| Compound | Symmetry | Functional | Remark | Result | experimental value |
|---|---|---|---|---|---|
| Ni3BiN | Cmcm | r2SCAN+rVV10 | the magnetic order is undecided | maximum local moment m$_{max}$ 0.16 Bohr magnetons; magnetisation μ$_{0M}$ 0.03 T; Fermi-level spin polarization magnitude 27 %; energy of the lowest non-ferromagnetic order relative to the ferromagnetic state 2 meV per magnetic atom | - |
| FeRhAl2 | P4/mmm | r²SCAN | - | maximum local moment m$_{max}$ 2.14 Bohr magnetons; magnetisation μ$_{0M}$ 0.00 T; Fermi-level spin polarization magnitude 0.00 %; energy of the lowest non-ferromagnetic order relative to the ferromagnetic state -48 meV per magnetic atom | - |
| PbNiO$_3$ (lead nickelate) | R-3 | r2SCAN+U | - | maximum local moment m$_{max}$ 1.70 Bohr magnetons; magnetisation μ$_{0M}$ 0.00 T; energy of the lowest non-ferromagnetic order relative to the ferromagnetic state -4 meV per magnetic atom | - |
| Ga$_3$CrTe$_6$ | P2$_1$/m | r2SCAN+rVV10 | the magnetic order is undecided | maximum local moment m$_{max}$ 3.19 Bohr magnetons; energy of the lowest non-ferromagnetic order relative to the ferromagnetic state 0.0 meV per magnetic atom | - |
| YZr2Te3 | P-6m2 | r2SCAN+rVV10 | the magnetic order is undecided | maximum local moment m$_{max}$ 0.32 Bohr magnetons; magnetisation μ$_{0M}$ 0.06 T; Fermi-level spin polarization magnitude 12 %; energy of the lowest non-ferromagnetic order relative to the ferromagnetic state 0.0 meV per magnetic atom | - |
| post-perovskite sodium nickel trifluoride | - | r²SCAN | - | maximum local moment m$_{max}$ 1.71 Bohr magnetons; magnetisation μ$_{0M}$ 0.00 T; energy of the lowest non-ferromagnetic order relative to the ferromagnetic state -12 meV per magnetic atom | NaNiF3 (orthorhombic, Pnma): ordered moment 2 μB (for Ni, 4.2 K); NaNiF3 (phase not stated): saturation moment per atom 0.0118 μB (in a saturating field, 77 K, weak ferromagnetic moment of canted antiferromagnet) |
| MgRu$_2$O$_6$ | P4$_2$/mnm | HSE | - | maximum local moment m$_{max}$ 1.47 Bohr magnetons; magnetisation μ$_{0M}$ 0.00 T; energy of the lowest non-ferromagnetic order relative to the ferromagnetic state -223 meV per magnetic atom | - |
| CaMn2GeN4 | Cmcm | r²SCAN | - | maximum local moment m$_{max}$ 3.26 Bohr magnetons; magnetisation μ$_{0M}$ 0.00 T; energy of the lowest non-ferromagnetic order relative to the ferromagnetic state -150 meV per magnetic atom | - |
| FeGe$_2$ (iron digermanide) | C2/m | r²SCAN | - | maximum local moment m$_{max}$ 2.31 Bohr magnetons; magnetisation μ$_{0M}$ 0.00 T; Fermi-level spin polarization magnitude 0.00 % | FeGe2 (I4/mcm): ordered moment 1.2 μB (for Fe) |
| Ni$_2$PtO$_4$ | Pbam | r2SCAN+U | - | maximum local moment m$_{max}$ 1.66 Bohr magnetons; magnetisation μ$_{0M}$ 0.00 T; energy of the lowest non-ferromagnetic order relative to the ferromagnetic state -36 meV per magnetic atom | - |
| MnAl$_2$O$_5$ | Cmcm | HSE | - | maximum local moment m$_{max}$ 2.51 Bohr magnetons; magnetisation μ$_{0M}$ 0.00 T; energy of the lowest non-ferromagnetic order relative to the ferromagnetic state -2 meV per magnetic atom | - |
| In$_2$CrTe$_6$ | P1 | r2SCAN+rVV10 | the magnetic order is undecided | maximum local moment m$_{max}$ 3.19 Bohr magnetons; magnetisation μ$_{0M}$ 0.00 T; energy of the lowest non-ferromagnetic order relative to the ferromagnetic state 0.0 meV per magnetic atom | - |
| LiMnTe$_2$ | Pbcn | r²SCAN | - | maximum local moment m$_{max}$ 4.17 Bohr magnetons; magnetisation μ$_{0M}$ 0.50 T; Fermi-level spin polarization magnitude 93 %; energy of the lowest non-ferromagnetic order relative to the ferromagnetic state 78 meV per magnetic atom | - |
| Fe3Al4Si | C2/c | r²SCAN | the magnetic order is undecided | maximum local moment m$_{max}$ 1.91 Bohr magnetons; magnetisation μ$_{0M}$ 0.56 T; Fermi-level spin polarization magnitude 52 % | - |
| Hf2Mn4Zn3C3 | Cmcm | GGA-PBEsol | the magnetic order is undecided | maximum local moment m$_{max}$ 0.43 Bohr magnetons; magnetisation μ$_{0M}$ 0.00 T; Fermi-level spin polarization magnitude 0.00 %; energy of the lowest non-ferromagnetic order relative to the ferromagnetic state -2 meV per magnetic atom | - |
| FeCrMoO$_6$ | P2$_1$/c | r2SCAN+U | - | maximum local moment m$_{max}$ 3.77 Bohr magnetons; magnetisation μ$_{0M}$ 0.00 T; energy of the lowest non-ferromagnetic order relative to the ferromagnetic state -122 meV per magnetic atom | - |
| V$_3$W$_5$Cu$_2$ | P2$_1$/m | r²SCAN | the magnetic order is undecided | maximum local moment m$_{max}$ 1.30 Bohr magnetons; magnetisation μ$_{0M}$ 0.03 T; Fermi-level spin polarization magnitude 1 % | - |
| MnMoO$_4$ (manganese(II) molybdate) | P-42$_1$m | r2SCAN+U | - | maximum local moment m$_{max}$ 3.54 Bohr magnetons; magnetisation μ$_{0M}$ 0.89 T; Fermi-level spin polarization magnitude 100 %; energy of the lowest non-ferromagnetic order relative to the ferromagnetic state 20.6 meV per magnetic atom | - |
| VCoRuSi | P4/nmm | r²SCAN | - | maximum local moment m$_{max}$ 1.36 Bohr magnetons; magnetisation μ$_{0M}$ 0.48 T; Fermi-level spin polarization magnitude 96 %; energy of the lowest non-ferromagnetic order relative to the ferromagnetic state 23 meV per magnetic atom | - |
| SrMn(CO$_3$)$_2$ | P2$_1$ | r2SCAN+U | - | maximum local moment m$_{max}$ 4.23 Bohr magnetons; magnetisation μ$_{0M}$ 0.00 T; energy of the lowest non-ferromagnetic order relative to the ferromagnetic state -4 meV per magnetic atom | - |
| Li$_4$CoFeS$_4$ | P3m1 | r²SCAN | the magnetic order is undecided | maximum local moment m$_{max}$ 3.21 Bohr magnetons; magnetisation μ$_{0M}$ 0.00 T | - |
| SrTaSO$_7$ | P1 | r²SCAN | - | maximum local moment m$_{max}$ 0.56 Bohr magnetons; magnetisation μ$_{0M}$ 0.00 T; energy of the lowest non-ferromagnetic order relative to the ferromagnetic state -7 meV per magnetic atom | - |
| Ag$_2$CrCO$_2$F$_6$ | P-1 | r²SCAN | the magnetic order is undecided | maximum local moment m$_{max}$ 1.71 Bohr magnetons; magnetisation μ$_{0M}$ 0.13 T | - |
| MnScN2 | C2/m | r²SCAN | the magnetic order is undecided | maximum local moment m$_{max}$ 3.22 Bohr magnetons; magnetisation μ$_{0M}$ 0.00 T | - |
| FeTcO3 | Cc | r2SCAN+U | - | maximum local moment m$_{max}$ 3.40 Bohr magnetons; magnetisation μ$_{0M}$ 0.00 T | - |
| Sr$_4$Mo$_4$O$_{11}$ | Pba2 | r²SCAN | the magnetic order is undecided | maximum local moment m$_{max}$ 0.65 Bohr magnetons; magnetisation μ$_{0M}$ 0.04 T | - |
| RuIr3O8 | Immm | r²SCAN | - | maximum local moment m$_{max}$ 0.49 Bohr magnetons; magnetisation μ$_{0M}$ 0.05 T; Fermi-level spin polarization magnitude 9 %; energy of the lowest non-ferromagnetic order relative to the ferromagnetic state 9 meV per magnetic atom | - |
| Ti8MnPd3In4 | P4/mmm | r²SCAN | - | maximum local moment m$_{max}$ 2.70 Bohr magnetons; magnetisation μ$_{0M}$ 0.00 T; Fermi-level spin polarization magnitude 0.00 %; energy of the lowest non-ferromagnetic order relative to the ferromagnetic state -44 meV per magnetic atom | - |
| Fe$_6$Zn | Fmmm | r²SCAN | the magnetic order is undecided | maximum local moment m$_{max}$ 2.81 Bohr magnetons; magnetisation μ$_{0M}$ 0.00 T; Fermi-level spin polarization magnitude 0.00 %; energy of the lowest non-ferromagnetic order relative to the ferromagnetic state -1 meV per magnetic atom | - |
| YCu₃GaTc₃O₁₂ | R3̄ | r2SCAN+U | - | maximum local moment m$_{max}$ 1.63 Bohr magnetons; magnetisation μ$_{0M}$ 0.34 T | - |
| AlZrMoS$_5$ | I-4m2 | r2SCAN+rVV10 | the magnetic order is undecided | maximum local moment m$_{max}$ 0.15 Bohr magnetons; magnetisation μ$_{0M}$ 0.01 T; Fermi-level spin polarization magnitude 50 %; energy of the lowest non-ferromagnetic order relative to the ferromagnetic state 0.0 meV per magnetic atom | - |
| GaCrMoTe$_4$ | R3m | r2SCAN+rVV10 | the magnetic order is undecided | maximum local moment m$_{max}$ 3.17 Bohr magnetons; magnetisation μ$_{0M}$ 0.20 T; energy of the lowest non-ferromagnetic order relative to the ferromagnetic state 0.0 meV per magnetic atom | - |